1. CsSnAs (P63mc): DFT (LDA) elastic constant C13 19.64 GPa, elastic constant C33 52.87 GPa, elastic constant C44 21.33 GPa, Poisson's ratio (Hill average) 0.255, longitudinal speed of sound in a polycrystal 3.203 km/s, transverse speed of sound in a polycrystal 1.836 km/s
2. hcp hafnium (P63/mmc): DFT-PBE elastic constant C13 68.31 GPa, elastic constant C33 197.7 GPa, elastic constant C44 54.07 GPa, Poisson's ratio (Hill average) 0.280, longitudinal speed of sound in a polycrystal 3.746 km/s, transverse speed of sound in a polycrystal 2.071 km/s; vs experiment: C13 = 66.1 GPa (single crystal, 298 K), C33 = 203.5 GPa (hcp, single crystal, 73 K, contains 4.1 mass% Zr), C44 = 55.7 GPa (single crystal, 300 K), Poisson's ratio = 0.26 (hcp), longitudinal speed of sound = 3.86 km/s (ultrasonic), transverse speed of sound = 2000 m/s (hcp)
3. Ag3Ti (P4/mmm): DFT-PBEsol elastic constant C13 106.4 GPa, elastic constant C33 157.3 GPa, elastic constant C44 60.36 GPa, Drude plasma energy (mean over directions) 5.379 eV, Drude plasma energy (in the basal plane) 5.702 eV, Drude plasma energy (along c) 4.665 eV
4. palladium ditelluride (P-3m1), at 2 GPa: DFT-PBEsol elastic constant C13 61.85 GPa, elastic constant C33 100.3 GPa, elastic constant C44 44.64 GPa, Poisson's ratio (Hill average) 0.313, longitudinal speed of sound in a polycrystal 3.896 km/s, transverse speed of sound in a polycrystal 2.034 km/s
5. ScGaAlN3 (P3m1): DFT-PBEsol elastic constant C13 93.93 GPa, elastic constant C33 504.9 GPa, elastic constant C44 118.3 GPa, Poisson's ratio (Hill average) 0.244, longitudinal speed of sound in a polycrystal 8.945 km/s, transverse speed of sound in a polycrystal 5.202 km/s
6. AgCuSn2 (P-3m1): DFT-PBEsol elastic constant C13 57.14 GPa, elastic constant C33 139.2 GPa, elastic constant C44 41.22 GPa, Poisson's ratio (Hill average) 0.338, longitudinal speed of sound in a polycrystal 3.844 km/s, transverse speed of sound in a polycrystal 1.903 km/s
7. Cu2InSb (P-6m2): DFT-r2SCAN elastic constant C13 50.41 GPa, elastic constant C33 163.5 GPa, elastic constant C44 48.46 GPa, Drude plasma energy (mean over directions) 6.810 eV, Drude plasma energy (in the basal plane) 7.246 eV, Drude plasma energy (along c) 5.841 eV
8. Al2AsP (P-4m2), under biaxial strain of +1% in the (001) plane: DFT-PBEsol elastic constant C13 57.91 GPa, elastic constant C33 109.5 GPa, elastic constant C44 55.45 GPa, energy relative to the unstrained cell 1.531 meV/atom, mean in-plane stress, positive in tension 1.135 GPa, Poisson's ratio (Hill average) 0.264